Computed values

According to PBEsol+DMFT, substitutional Ir on the Co site (site 2 of 2) in FeCo3Al4 [P4/mmm] (1 in 12) has a largest lasting moment of a d shell in the paramagnet of 0.519 μB and a largest instantaneous moment of a d shell of 1.690 μB.
At the DFT-PBEsol level, substitutional Ir on the Ga site (site 1 of 2) in ε-GaSe (1 in 16) (remark: doubtful) shows a net spin moment of the cell of 0.044 μB.
At the DFT-PBEsol level, substitutional Br on the Te site (6-fold site) in a sheet of GdTe3 (1 in 24) shows a lattice constant a of 4.295 Å, a height between the outermost atoms of 9.099 Å, a mean distance from the doped site to its 6 nearest neighbours of 3.093 Å and a change in area per atom of 0.132 %.
At the DFT-PBEsol level, fergusonite LaNbO4 [C2/c] shows a calculated band gap of 3.6 eV. When it is measured, the band gap is 4.35 eV (monoclinic fergusonite, powder, UV-vis diffuse reflectance).
At the DFT-PBEsol level, Ca3RhCu(001) surface [Pmmn] (6.5 Å film) shows a surface energy of 0.6 J/m².
According to MACE-MPA-0+D3(BJ) (machine-learned potential), AuCuGa2O4 [P-6m2] has a lowest optical phonon at the zone centre (negative if imaginary) of 46.42 cm⁻¹.
According to hybrid DFT (HSE06), NdOBr [P4/nmm] has a net moment of 1.0 μB per atom.
At the PET-OMat-S (machine-learned potential) level, YScCSe [R3m] shows a lowest optical phonon at the zone centre (negative if imaginary) of 132.4 cm⁻¹.
At the WC level, Pt16BiSb [C2/m] (remark: doubtful: it includes the strain energy of another functional's geometry) shows an energy of mixing from Pt8Sb and Pt8Bi in the I4/mmm structure of 0.846 meV/atom.
At the MS0 level, RuSeTe(001) surface [P2_13] (9.2 Å film) shows an electron affinity of 4.2 eV.
At the hybrid DFT (HSE06) level, substitutional Br on the As site (6-fold site) in WAs2 [C2/m] (4.17% Br) shows a density of states within about 0.4 eV of the Fermi level of 0.305 states/eV per atom.
At the HSE06+D3(BJ) level, substitutional Se on the I site in InTeI [C2/m] (1 in 12) (remark: doubtful) shows a calculated widest gap near the Fermi level of 1.021 eV.
According to DFT-PBEsol, the (101) surface of Fr2PoCl4Br2 [I4/mmm] (12.4 Å film) has a calculated smallest direct gap of 3.042 eV.
At the r2SCAN+rVV10 level, substitutional Al on the Fe site (site 1 of 3) in Fe3PtPdNi11 [Pmm2] (1 in 6) shows a density of states within about 0.4 eV of the Fermi level of 0.786 states/eV per atom, a spin polarisation near the Fermi level of -62.33 %, a net spin moment of the cell of 32.06 μB and a largest spin moment on one atom of 3.260 μB.
According to DFT-PBEsol, the (010) surface of RhNiCu2 [C2/m] (3.8 Å film) has a surface energy of 2.3 J/m².
According to hybrid DFT (HSE06), a neutral Mn-on-Y antisite in Y2MnNiO6 [C2/m] (40-atom cell, from the pure elements) (remark: doubtful: it includes the strain energy of another functional's geometry) has a defect formation energy of 5.8 eV.
According to PET-OMAD-S (machine-learned potential), ordered Hf0.5Ti1.5Pt9In [I4mm] has a shear modulus (Hill average) of 94.52 GPa, a Young's modulus (Hill average) of 248.7 GPa, a highest zone-centre vibration of the computed cell of 250.1 cm⁻¹, an energy of mixing from Ti2Pt9In and Hf2Pt9In in the P4/mmm structure of 2.814 meV/atom, a Poisson's ratio (Hill average) of 0.316 and a longitudinal speed of sound in a polycrystal of 4.372 km/s.
According to DFT (r2SCAN), Ga substituting for B (site 2 of 3) in KB3S5 [P1] (1 in 12) has a lattice constant a of 5.450 Å, a lattice constant b of 6.180 Å, a lattice constant c of 6.499 Å, a mean distance from the doped site to its 3 nearest neighbours of 2.191 Å and a change in volume per atom of 3.679 %.
At the HISS level, Y8Si3Te3Se [R-3m] shows a density of states within about 0.4 eV of the Fermi level of 0.299 states/eV per atom.
According to DFT (r2SCAN), substitutional I on the S site in ordered MgS0.5Se0.5 [I-42d] (10% I) has a lattice constant a of 5.842 Å, a lattice constant c of 11.70 Å, a mean distance from the doped site to its 4 nearest neighbours of 2.895 Å and a change in volume per atom of 2.183 %.
At the DFT-PBEsol level, Bi substituting for Sn (site 1 of 4) in SnSiGe2 [P3m1] (1 in 12) (remark: doubtful) shows a net spin moment of the cell of 0.346 μB and a largest spin moment on one atom of 0.027 μB.
At the DFT-PBEsol level, CeRhIn5 [P4/mmm] shows a largest spin moment on one atom of 0.564 μB. As measured, it has an ordered moment of 0.75 μB (for Ce).
According to rev-vdW-DF2, a two-dimensional crystal of Sb2STe2 [P2/m] (1 layer) has an energy of formation of -0.1 eV per atom.
According to DFT (r2SCAN), Pb4SnS3Se2 [Imm2] has a lattice constant a of 4.257 Å, a lattice constant b of 6.039 Å and a lattice constant c of 21.32 Å.